Simulation summary

Task: estimate the HSE06 result for trigonal Cd5ZnS6 in P3m1, trigonal ((0001) biaxial strain, ε = +0.5%).
Answer: computed smallest direct gap 2.361 eV

Q: What does GW (G0W0@PBE) give for orthorhombic Ge3Si5 in Pmm2, orthorhombic ((001) biaxial strain, ε = +1%) (remark: doubtful: the step to a band edge, which was taken from another method's bands, may not hold here)?
A: The computed smallest direct gap is 0.817 eV.

Q: What does vdW-DF give for LiAgCl2 in P4/mmm?
A: The computed smallest direct gap is 3.651 eV.

Q: What does PBEsol+D3 give for antifluorite K2SnCl6 (under uniaxial strain of +2% in the [111] direction)?
A: The computed smallest direct gap is 2.402 eV.

Task: estimate the SCAN result for tetragonal HfZrO4 in P-4m2, tetragonal ((001) biaxial strain, ε = +1%).
Answer: computed smallest direct gap 4.696 eV

Task: estimate the PBE result for a freestanding sheet of PbBi2Te4.
Answer: computed smallest direct gap 1.287 eV

Q: What does PBE give for a freestanding sheet of Mo2S3Se (both in-plane lattice constants changed by +2%)?
A: The computed smallest direct gap is 1.403 eV.

Task: estimate the r2SCAN+rVV10 result for monoclinic Ge3Sb2S3Te3 in Cm, monoclinic ((100) biaxial strain, ε = +1.5%).
Answer: computed smallest direct gap 0.670 eV

Q: What does WC give for zinc-blende SiC (pressure: 10 GPa)?
A: The computed smallest direct gap is 4.514 eV.
In the lab, SiC (cubic, F-43m) at ambient pressure shows a smallest direct gap of 6.0 eV (300 K).

Task: estimate the PBE+U result for monoclinic Cu2ScAlO4 in C2/m, monoclinic.
Answer: computed smallest direct gap 2.211 eV

Task: estimate the r2SCAN+D3(BJ) result for orthorhombic Mo2SSe3 in Imm2, orthorhombic ((010) biaxial strain, ε = +2%).
Answer: computed smallest direct gap 1.018 eV

Q: What does TPSS give for Pb2SSe in R-3m?
A: The computed smallest direct gap is 0.458 eV.
Measurements on PbS0.5Se0.5 (alloy, Fm-3m) find a band gap of 0.33 eV (300 K).